Ni3Cu3Sn2 (Pm), -1.5% biaxial strain in the (001) plane; DFT (LDA); density of states within about 0.2 eV of the Fermi energy 0.456 states/eV per atom; elastic strain energy 4.078 meV/atom; avg. in-plane stress (+ = tension) -3.431 GPa
InAuPdSn (F-43m); PET-OMat-S (machine-learned potential); elastic stiffness constant C11 55.52 GPa; elastic stiffness constant C12 94.36 GPa; elastic stiffness constant C44 9.42 GPa
Ta3VO10 (Pmm2, No. 25); PET-OMat-S (machine-learned potential); wavenumber of the lowest-lying optical phonon at the Brillouin zone centre (negative if imaginary) -449.5 cm^-1
ordered CoGe0.25Si0.75 (R3, No. 146), (0001) plane strained biaxially by +1%; DFT-r2SCAN; (0001) out-of-plane strain -0.724 %
alpha-germanium(II) telluride, (11-20) plane strained biaxially by +1.6%; CHGNet 0.3.0 (machine-learned potential) (remark: doubtful); elastic strain energy 0.810 meV/atom; avg. in-plane stress (+ = tension) 0.307 GPa
ordered Hf0.4Zr0.6Se2 (C2/m, No. 12), under uniaxial strain of +0.75% in the [010] direction; DFT-PBE; distance from Hf to its farthest first-shell neighbor 2.930 angstrom; mean lateral strain ε_lat -0.276 %
rock-salt AlSb (Fm-3m); DFT-PBE; density of states within about 0.2 eV of the Fermi energy 0.588 states/eV per atom; mean carrier speed at the Fermi energy 8.795 10⁵ m/s
ZrTa2Nb3N6 (C2/m, No. 12), at 12 GPa; DFT-PBE; distance from Ta to its farthest first-shell neighbor 2.176 angstrom; volumetric strain -3.783 %
LaAgO2 (R-3m); DFT-r2SCAN (remark: without LO-TO splitting); highest-frequency Γ mode without LO–TO splitting 576 cm^-1
ZnTe (P63mc), +1% biaxial strain in the (0001) plane; DFT-PBEsol; calculated band gap 1.16 eV; vs measured: unstrained ZnTe (F-43m): band gap 2.39 eV (2 K)
CoSb2O6 (P42/mnm); DFT-PBEsol; a-axis lattice constant 4.660 angstrom; length of lattice vector c 9.378 angstrom; calculated density 6.499 g/cm^3; mean distance to the closest neighbouring atom 2.006 angstrom; vs measured: a = 4.65, c = 9.276 Å (trirutile)
rutile ruthenia, at 6 GPa; DFT-PBEsol; calculated band gap 0.00 eV; vs measured: RuO2 (P42/mnm) at ambient pressure: band gap 0 eV (a metal, no gap)
AuSbAsCl (P3m1, No. 156), at 4 GPa; PBE+D3(BJ); a-axis lattice constant 3.613 angstrom; length of lattice vector c 22.55 angstrom; calculated density 8.384 g/cm^3; mean distance to the closest neighbouring atom 2.711 angstrom; shortest bond length from As to its first coordination sphere 2.588 angstrom; distance from As to its farthest first-shell neighbor 2.805 angstrom
InSn (P6_3/mmc, No. 194); DFT-r2SCAN; mean atomic volume 29.0 Å3/atom
RbKH2 (P4/mmm); PBE+SOC; wavenumber of the lowest-lying optical phonon at the Brillouin zone centre (negative if imaginary) 69.49 cm^-1
CrI3, sheet, +3% biaxial strain in its plane; DFT-PBE; largest atomic spin magnetic moment 3.227 μ_B